At the HSE06 level, NaBaCdBi (space group F-43m) shows a computed minimum direct energy gap of 0.66 eV.
Measurements on Li2CN2 (I4/mmm) find a volume of 11.78 Å³/atom (diffraction). According to r2SCAN, Li2CN2 (space group I4/mmm) has a volume per atom of 11.7 Å³/atom.
At the r2SCAN+rVV10 level, AlSiCN (space group No. 156) shows a density of 3.25 g/cm³, an energy above the convex hull of competing phases of 39 meV per atom and an atomisation energy per atom of 6.23 eV/atom.
According to r2SCAN, from the optical spectrum, half-Heusler MnPtSn (space group F-43m) has a Drude plasma frequency of 6.36 eV.
At the HSE06 level, ZnGa2SnN4 (space group I-4) (temperature: 300, grain: 20) shows a lattice part of the thermal conductivity parallel to c at 300 K (Boltzmann transport theory, HSE06 hybrid DFT) of 66.67 W/m·K.
According to HSE06, Na$_{5}$LiB$_{6}$O$_{12}$ (space group No. 5) has a computed minimum direct energy gap of 6.04 eV.
According to HSE06, NiSiO$_{3}$ (space group No. 15) has a κ-weighted median phonon MFP (HSE06, BTE, 300 K) of 12.4 nm and a τ$_{4ph}$⁻¹/τ$_{tot}$⁻¹ for heat-carrying phonons at T = 300 K (HSE06, Boltzmann equation) of 13.9 %.
According to HSE06, Mg$_{4}$HgCd$_{3}$Zn$_{4}$As$_{8}$ (space group No. 80) has a computed band gap of 0.82 eV.
At the r2SCAN level, CmO$_{2}$ (space group No. 225) shows a K$_{0}$ of 166 GPa.
At the HSE06 level, half-Heusler VCoSn shows a computed band gap of 1.32 eV.
Experimentally, GaP (F-43m) has a shear modulus of 56.5 GPa and a Young's modulus of 139 GPa (polycrystal, 298 K). At the r2SCAN level, GaP (space group No. 160) shows a modulus of elasticity in shear of 57 GPa and a Young's modulus E of 141 GPa.
At the r2SCAN+rVV10 level, the Pb$_{12}$Bi$_{2}$Se$_{15}$(130) surface (space group No. 87) shows an ionisation energy of 4.72 eV.
At the r2SCAN level, Mg$_{4}$AuGaSi (space group No. 123) shows a computed band gap of 0.00 eV.
According to SCAN, PbLaSn$_{2}$GeP$_{3}$S$_{12}$ (space group No. 1) has a computed minimum direct energy gap of 2.21 eV and a computed E$_{g}$ (with SOC) of 2.03 eV.
According to r2SCAN, Al$_{2}$SeO$_{6}$ (space group No. 136) has a ΔH$_{f}$ of -2.09 eV/atom.
At the PBEsol level, the (010) surface of ScCuBe4 (space group Cmmm) shows a surface energy of 2.13 J/m^2.
According to PBEsol, Sc$_{17}$CO$_{6}$N$_{10}$ (space group No. 12) (wavelength: 555, thickness: 200) has a lowest plasma energy E$_{p}$ over electric-field directions of 3.10 eV, a median-to-maximum ratio of the plasma frequencies along the three principal axes of 0.72, a reflectance at 555 nm of 12 %, a −Re(ε)/Im(ε) at a wavelength of 555 nm of 0.00, a CIELAB L* of 42 and a colour coordinate a* of 3.
At the AMSET without the carriers' screening of phonons (r2SCAN's bands fitted to HSE06's, with spin-orbit coupling) level, HgCd$_{3}$Se$_{8}$ (space group No. 148) (temperature: 600, bands: hse06, carriers: electrons, doping: 19) shows an AMSET electron drift mobility at T = 600 K of 13 cm2/V·s, an electron drift mobility along the second-best axis at T = 600 K from AMSET of 14 cm2/V·s, a relative contribution of polar optical phonons to electron scattering in the pure crystal at 600 K of 93 %, an inverse electron lifetime due to polar phonons in the impurity-free crystal at 600 K of 218.2 per ps, an electron mobility at n = 10¹⁹ cm⁻³ and 600 K (AMSET) of 12 cm2/V·s and an electrical conductivity at an electron concentration of 10¹⁹ cm⁻³ and 600 K (AMSET) of 20 S/cm.
At the r2SCAN+rVV10 level, Rb$_{2}$Mg$_{3}$Te$_{4}$ (space group No. 21) shows a density of 3.95 g/cm³ and an atomisation energy per atom of 3.06 eV/atom.
At the r2SCAN level, Ni3InGa2 (space group P6/mmm) shows a magnetization M of 0.00 μB per atom.
At the a fit to the RPA's screening (on r2SCAN's bands) level, BiAsO$_{3}$ (space group No. 9) shows a range-separation parameter of 1.31 Å⁻¹.
According to r2SCAN+rVV10, RuRhIn2 (space group Fm-3m) has a modulus of elasticity in shear of 91 GPa and a Young's modulus E of 234 GPa.
According to PBEsol, MgHf$_{2}$Ir$_{4}$Cd (space group No. 141) has a K$_{0}$ of 211 GPa.
At the Boltzmann equation in PET-MAD, on a structure that the potential relaxed and DFT didn't level, CdAsP (space group I212121) (temperature: 300) shows an average κ$_{L}$ at 300 K (MLIP, BTE) of 3.58 W/m·K, a largest principal value of the lattice thermal conductivity tensor at 300 K (machine learning interatomic potential, phonon BTE) of 4.85 W/m·K, a MLIP-BTE phonon thermal conductivity at 300 K, minimised over all directions of 2.72 W/m·K, a κ$_{ph}$ anisotropy ratio (max/min, 300 K, MLFF + BTE) of 1.78, an average lattice thermal conductivity without isotope scattering at 300 K from the Boltzmann transport equation with a machine-learned interatomic potential of 3.61 W/m·K and an avg. phonon linewidth/frequency (300 K, BTE, ML potential) of 1.61 %.
According to r2SCAN, Ba3Sr2Co2N4 (space group P21/c) has a ΔH$_{f}$ of -0.62 eV/atom.
At the HSE06+D3 level, ilmenite-type TlSbO$_{3}$ shows a computed minimum direct energy gap of 3.60 eV, a density of 7.28 g/cm³ and an energy above the convex hull of competing phases of -86 meV per atom.
At the r2SCAN+rVV10 level, Ba2PbSbO6 (space group R-3) shows an a-axis plasma energy ħω_p of 2.86 eV, an ω$_{p}$ (E ∥ b) of 2.86 eV, an intraband plasma frequency for c-axis polarisation of 2.87 eV and a largest plasma energy ħω_p along any direction of 2.87 eV.
According to strained cells' stresses (r2SCAN+rVV10), SrPb$_{3}$Se$_{4}$ (space group No. 221) (temperature: 900, bands: hse06, carriers: electrons, doping: 19) has a longitudinal elastic constant supplied to AMSET of 91 GPa.
According to r2SCAN, NbGaAl$_{4}$ (space group No. 182) has a K$_{0}$ of 116 GPa.
According to r2SCAN+rVV10, MgInAlTe$_{4}$ (space group No. 82) has a magnetization M of 0.00 μB per atom.
According to DD-RSH-CAM with spin-orbit coupling, HgMoAsPSe$_{2}$ (space group No. 156) has a computed band gap of 1.10 eV.
According to Boltzmann equation in r2SCAN+rVV10, MgCd$_{4}$Se$_{5}$ (space group No. 82) has a proportion of κ$_{L}$ due to wave-like phonon tunnelling at 300 K (Boltzmann equation, r2SCAN) of 2.55 %, a max-to-min anisotropy ratio of the phonon thermal conductivity at 300 K from r²SCAN BTE calculations of 1.19, a lattice thermal conductivity along the least conductive direction at 300 K (BTE, r2SCAN) of 3.78 W/m·K, a mean relative phonon linewidth at 300 K (BTE, r2SCAN) of 2.10 % and an average lattice thermal conductivity at 300 K (r2SCAN+rVV10) of 4.26 W/m·K.